First-principles data

trigonal CdZn₄S₅ (space group No. 156) by Stillinger-Weber (force field) -> atomic volume 20.7 Å³ per atom
beta-MnAu by DFT (PBE) -> heat of formation -0.08 eV/atom
tetragonal ZrOS (space group P4/nmm) by DFT (PBEsol) -> average electron effective mass 0.40 mₑ
monoclinic GeSi₂O₆ (space group No. 5), +2% uniaxial deformation along [001] by DFT (PBE) -> average electron effective mass 0.64 mₑ
monoclinic CdZnNb₂Se₇ (space group No. 5) by DFT (PBE) -> atomic volume 28.4 Å³ per atom
1T-molybdenum(IV) telluride by LAK -> electronic density of states near the Fermi level (within about 0.2 eV) 0.327 states/eV per atom
monoclinic SiGe₅N₈ (space group No. 6), biaxially strained by -1.5% in the (001) plane by DFT (r2SCAN) -> longest Si–X distance (X = first-shell neighbor) 1.762 Å, strain perpendicular to the (001) plane 1.160 %
perovskite scandium chromite by PBE+U -> atomic volume 10.4 Å³ per atom
orthorhombic nickel diantimonide (space group No. 58), biaxially strained by +1.6% in the (010) plane by DFT (r2SCAN) -> electronic density of states near the Fermi level (within about 0.2 eV) 0.389 states/eV per atom, E_strained − E_unstrained 6.713 meV/atom, average in-plane stress (tensile positive) 3.030 GPa
monoclinic Pt₂PdNiGe₄ (space group No. 6), -3% uniaxial deformation along [001] by DFT (PBEsol) -> atomic volume 15.2 Å³ per atom
trigonal CdBe₂N₂ (space group No. 164) by DFT-LDA -> calculated VBM–CBM gap 1.34 eV
hexagonal LaAgZn (space group No. 187) by PET-OMat-S (machine-learned potential) -> compression modulus 50 GPa
monoclinic CdZnW₂O₈ (space group No. 3) by CHGNet 0.3.0 (machine-learned potential) -> atomic volume 12.4 Å³ per atom
SiGe (space group P3m1) by DFT (PBEsol) -> compression modulus 81 GPa
SiO2 (space group Fd-3m), +2.4% uniaxial strain along [001] by DFT (PBE) -> E_strained − E_unstrained 2.455 meV/atom, uniaxial stress (tension positive) 1.907 GPa
rhombohedral PbCd₃Se₄ (space group No. 160) by DFT (PBEsol) -> average electron effective mass 0.21 mₑ
B1 cadmium(II) sulfide by DFT (PBE) -> atomic volume 20.9 Å³ per atom; vs measured: CdS (F-43m): volume = 24.81 Å³/atom (diffraction)
orthorhombic aluminium niobate (space group No. 30), biaxially strained by -0.75% in the (100) plane by DFT (PBEsol) -> lowest optical-branch frequency at the BZ center (negative for an imaginary mode) 145.2 cm-1
cubic elemental silicon (space group No. 206) by modified Tersoff (force field) -> atomic volume 18.1 Å³ per atom; vs measured: volume = 18.26 Å³/atom (diffraction)
rhombohedral silver cobaltite (space group No. 166) by DFT (r2SCAN) -> heat of formation -0.91 eV/atom
rock-salt yttrium mononitride (space group No. 225) by DFT-LDA (remark: doubtful: the gap is so narrow that the bands may be crossed or inverted) -> calculated VBM–CBM gap 0.11 eV; vs measured: band gap = 1.5 eV
rhombohedral Hg₂AsF (space group No. 160), pressure: 3 GPa by DFT (PBE) -> electronic density of states near the Fermi level (within about 0.2 eV) 0.207 states/eV per atom
Hf3VFe2Si6 (space group Immm) by DFT (PBE) -> atomic volume 14.5 Å³ per atom
tetragonal Pb₄SeTe₃ (space group No. 123) by PET-OMat-S (machine-learned potential) -> compression modulus 35 GPa
Li6CTe (space group P-6m2) by DFT (PBEsol) -> heat of formation -0.11 eV/atom
orthorhombic AuAgIn₈ (space group No. 21) by MACE-MPA-0 (machine-learned potential) -> compression modulus 40 GPa
TaNbW2S4Se4 (space group P-6m2), +1.6% biaxial strain in the (0001) plane by LDA (VWN) -> calculated VBM–CBM gap 0.00 eV
tin monotelluride, atomically thin sheet by DFT (PBE) -> heat of formation -0.23 eV/atom
cubic germanium monotelluride by GW (G0W0 from PBEsol) -> calculated VBM–CBM gap 0.38 eV; vs measured: GeTe (distorted rock salt, R3m): band gap = 0.6 eV
tetragonal Hg₂ClI (space group No. 107), +3% uniaxial deformation along [110] by PBEsol+D3 -> calculated minimum direct band gap 2.550 eV
rhombohedral Mg₂LaSbO₆ (space group No. 148) by DFT (PBE) -> calculated VBM–CBM gap 3.54 eV
monoclinic MgY₂VO₆ (space group No. 14) by PBE+U -> atomic volume 11.5 Å³ per atom